PBEsol gives Al10CuW (R-3) an average volume per atom of 15.3 A^3/atom. PBE predicts that Pt6Co2Nd2As (Amm2) has an E_form of -0.66 eV per atom. PBEsol predicts that PtZrSi4 (Amm2) (under 3 GPa) has a DOS near E_F (about ±0.2 eV) of 0.460 states/eV per atom. PET-OMat-S+D3(BJ) (machine-learned potential) predicts that ordered AlP0.2As0.8 (I-4) has a lowest ω_opt(Γ) (< 0 if imaginary) of 111.2 cm-1. revPBE gives Hg2AsBr (R3m) a DOS near E_F (about ±0.2 eV) of 0.139 states/eV per atom. PBEsol gives h-MgO (P63/mmc) (at 8 GPa) a length of lattice vector a of 3.428 Å, a c lattice constant of 4.125 Å, a density of 3.189 g/cm3, a mean nearest-neighbour (NN) spacing of 1.979 Å, a minimum first-shell coordination distance d_min of O of 1.979 Å and a longest center-to-vertex distance in the O coordination polyhedron of 2.062 Å. In experiments on MgO (Fm-3m) at ambient pressure, the density is 3.58 g/cm³ (Irtran 5). r²SCAN gives CuSrSb (P63/mmc) ((0001) plane strained biaxially by +2%) a (0001) out-of-plane strain of -1.346 %. PBE predicts that defect chalcopyrite CdGa2S4 (I-4) has an average volume per atom of 23.6 A^3/atom. Experimentally, CdGa2S4 (I-4) has a volume of 22.37 Å³/atom (diffraction). PBEsol predicts that Al3RhRu4Ti2 (P4mm) has a length of lattice vector a of 3.017 Å, a c lattice constant of 14.93 Å, a density of 8.359 g/cm3, a mean nearest-neighbour (NN) spacing of 2.585 Å, a minimum first-shell coordination distance d_min of Rh of 2.628 Å and a longest center-to-vertex distance in the Rh coordination polyhedron of 3.017 Å. PBE+D3(BJ)-ATM predicts that NbAg3Se4 (P-43m) has a lowest ω_opt(Γ) (< 0 if imaginary) of 36.16 cm-1 and an average electronic part of the relative permittivity of 6.081. LDA gives ordered CuIn0.25Ga0.75O2 (C2/m) ((001) plane strained biaxially by -1.6%) a total energy per atom referenced to zero strain of 5.187 meV per atom and a ⟨σ_∥⟩ (tension positive) of -4.480 GPa. PBEsol predicts that O3-NaCrO2 (R-3m) (on the lattice of NaGaO2) has an electron effective mass of 1.44 m_0. r²SCAN predicts that Sr2N (R-3m) (+2.4% uniaxial strain parallel to [0001]) has a DOS near E_F (about ±0.2 eV) of 0.275 states/eV per atom, an avg. Fermi velocity v_F of 5.386 10⁵ m/s, a total energy per atom referenced to zero strain of 2.291 meV per atom and a uniaxial normal stress (compression negative) of 1.018 GPa. r²SCAN+rVV10 predicts that TiVS4 (P-3m1) (on the lattice of TiSnS4) has a maximum atom-resolved spin moment of 1.341 μB. r²SCAN+rVV10 gives L12 TiNi3 (Pm-3m) an average volume per atom of 11.3 A^3/atom. Experiment gives TiNi3 (P63/mmc) a volume of 11.67 Å³/atom (diffraction). PBE predicts that Lu2AsPO8 (I-4m2) has an electron effective mass of 0.60 m_0. PBE predicts that chlorargyrite (AgCl) ((110) plane strained biaxially by -1.5%) has a total energy per atom referenced to zero strain of 1.070 meV per atom and a ⟨σ_∥⟩ (tension positive) of -0.489 GPa. PBEsol gives Cu5Pt (C2/m) an E_form of -0.06 eV per atom. PBE gives Sc2LaAlO6 (R3) (at 3 GPa) an electron effective mass of 1.32 m_0. PBEsol predicts that Bi2Al2Pb3BaO12 (I4mm) (remark: without LO-TO splitting) has a highest-frequency Γ mode without LO–TO splitting of 738 cm-1. PBEsol gives Hf3CaSr2O9 (P4/mmm) (under 4.5 GPa) an electron effective mass of 0.46 m_0. PET-OMAD-S (machine-learned potential) predicts that Ti2ZrN3 (Immm) ((001) plane strained biaxially by +0.5%) has an average volume per atom of 10.2 A^3/atom. WC gives B1 SrS (+2% uniaxial strain parallel to [001]) (remark: doubtful) an electron effective mass of 0.39 m_0. PBE gives Sr2OCl2 (Cmmm) (at 6 GPa) (remark: doubtful) a hole effective mass (harmonic mean over directions) of 1.929 m_0.